SCAN predicts that orthorhombic Nb2Mo2Ge3Si5 in Amm2 (remark: doubtful: it includes the strain energy of another functional's geometry) has a ΔHf of -0.34 eV atom⁻¹.
PET-OMat-S+D3(BJ) (machine-learned potential) predicts that rock-salt NaBr in Fm-3m has a mean atomic volume of 25.6 Å³ per atom. Experimentally, it has a volume of 26.65 Å³/atom (305 K, diffraction).
PBEsol gives Co3Ni4Cu3 in P3m1 (-1% biaxial strain in the (0001) plane) a mean density of states in a window of roughly ±0.2 eV centred on EF of 0.918 states/eV per atom, a spin polarization near the Fermi level of -56.03 %, a max. atomic spin moment ms of 1.736 μ_B, a strain energy Es of 3.075 meV atom⁻¹ and an average in-plane stress (σxx + σyy)/2 (tensile > 0) of -4.618 GPa.
PBEsol predicts that tetragonal ordered Al0.75In0.25 in I4/mmm has a lowest optical-branch frequency at the BZ center (negative for an imaginary mode) of 126.1 1/cm.
Stillinger-Weber (force field) predicts that a 2D sheet of MoSSe (biaxial strain ε∥ = -3%) (remark: without LO-TO splitting) has a highest phonon wavenumber at q = 0 (without LO–TO splitting) of 479 1/cm.
PBEsol gives tetragonal Pb2TiRuO6 in I4/m (uniaxial strain ∥ [001]: +0.8%) a mean density of states in a window of roughly ±0.2 eV centred on EF of 0.311 states/eV per atom, a spin polarization near the Fermi level of -54.52 %, a max. atomic spin moment ms of 1.314 μ_B, a strain energy Es of 0.419 meV atom⁻¹ and a uniaxial normal stress (compression negative) of 1.685 GPa.
r2SCAN gives monoclinic Sn4Ge4Se7Te in Pm (remark: doubtful) an effective mass of electrons of 0.32 m_e.
r2SCAN gives tetragonal PbZnSTe in P4/mmm (at p = 1 GPa) a mean density of states in a window of roughly ±0.2 eV centred on EF of 0.280 states/eV per atom and an average Fermi velocity of 5.830 10⁵ m/s.
r2SCAN predicts that orthorhombic SiO2 in Fddd (+1% (001) biaxial strain) has a hole effective mass mh* harmonically averaged over directions of 2.379 m_e.
rSCAN gives hexagonal RuAl in P-6m2 (in the unit cell of RuIr) a computed energy band gap of 0.00 eV. As measured, unstrained RuAl (Pm-3m) has a band gap of 0 eV (metallic, no gap).
PBEsol predicts that tetragonal SnPbS2 in P4/mmm has a ΔHf of -0.51 eV atom⁻¹.
PET-OMAD-S (machine-learned potential) predicts that V2AlC MAX phase (-1% (0001) biaxial strain) has a mean atomic volume of 11.5 Å³ per atom.
r2SCAN gives monoclinic Cu2In2SeS3 in C2 a bulk modulus of 70 GPa.
PBE+U predicts that CaGeCrO4 in Pnma has a magnetization M of 0.00 μB/atom.
PET-MAD-S 1.6 (machine-learned potential) predicts that Ba2ZrTiO6 in P4/mmm (+3% uniaxial strain along [110]) has a strain energy Es of 9.314 meV atom⁻¹ and a uniaxial normal stress (compression negative) of 6.894 GPa.
AM05 predicts that ZnMnSb2 in P4/nmm (remark: not the ground state) has a magnetization M of 0.00 μB/atom.
WC gives rhombohedral Ti2O3 in R-3m (at p = 6 GPa) a computed Eg (direct) of 0.385 eV.
r2SCAN gives orthorhombic BaSrHfSnO6 in Pmmm a ΔHf of -3.06 eV atom⁻¹.
PBE gives tetragonal W3VGeSi7 in I4mm a mean atomic volume of 13.7 Å³ per atom.
PBEsol gives ReO3 in P6322 (+3% biaxial strain in the (0001) plane) a cell length a of 4.993 Å, a lattice parameter c of 4.352 Å, a density ρ of 8.278 g/cc, an average distance from each atom to its closest neighbor of 1.901 Å, a shortest Re–neighbor distance in the first coordination shell of 1.901 Å and a distance from Re to its farthest first-shell neighbor of 1.901 Å. Measurements on unstrained ReO3 (P6322) find a = 4.85, c = 4.48 Å (powder X-ray diffraction). Measurements on unstrained ReO3 (Pm-3m) find a density of 7.43 g/cm³.
optB88-vdW predicts that tetragonal PdPbBi in I4mm has a mean atomic volume of 26.8 Å³ per atom.
PBEsol gives TiCoCuAl in P4mm (remark: without LO-TO splitting) a highest phonon wavenumber at q = 0 (without LO–TO splitting) of 324 1/cm.
PBE gives tetragonal Fe2PtPd in P4/mmm (antiferromagnetic order between adjacent (001) planes) a mean density of states in a window of roughly ±0.4 eV centred on EF of 0.893 states/eV per atom and a max. atomic spin moment ms of 2.933 μ_B.
rev-vdW-DF2 predicts that trigonal Cu2PbSnS5 in P3m1 (at p = 1 GPa) has a relative volume change of -1.914 %.
RPBE gives hexagonal Y2CdSe4 in P-6m2 a computed energy band gap of 1.26 eV.
PBE gives rhombohedral Mg2Zn3Se2Te3 in R3m an elastic stiffness constant C13 of 25.69 GPa, an elastic stiffness constant C33 of 79.83 GPa, an elastic stiffness constant C44 of 16.36 GPa, a Poisson's ratio (Voigt–Reuss–Hill average) of 0.307, an aggregate compressional wave velocity VP of 3.874 km s⁻¹ and a transverse sound velocity vt of the polycrystalline aggregate of 2.046 km s⁻¹.
PBEsol predicts that tetragonal K3Ta2NbO9 in P4/mmm (+2% (110) biaxial strain) has a relative change in the (110) interplanar spacing of -1.302 %.
PBE gives rhombohedral Hf2WMo2C5 in R-3m (-1% (0001) biaxial strain) a mean density of states in a window of roughly ±0.2 eV centred on EF of 0.447 states/eV per atom.
PBEsol predicts that trigonal Si3Ge2Sn in P3m1 (+3.6% (0001) biaxial strain) has a mean atomic volume of 24.5 Å³ per atom.
r2SCAN gives tetragonal Sr2TiBiO6 in P4/mmm a mean density of states in a window of roughly ±0.2 eV centred on EF of 0.087 states/eV per atom.
PBEsol predicts that rhombohedral ordered Ge0.1Si0.9 in R3m (-1.5% (0001) biaxial strain) has a computed Eg (direct) of 1.545 eV.
PBE+D3(BJ) gives Ti3MoS7Se in P3m1 (+3.6% uniaxial strain along [11-20]) (remark: doubtful) a mean density of states in a window of roughly ±0.4 eV centred on EF of 0.335 states/eV per atom.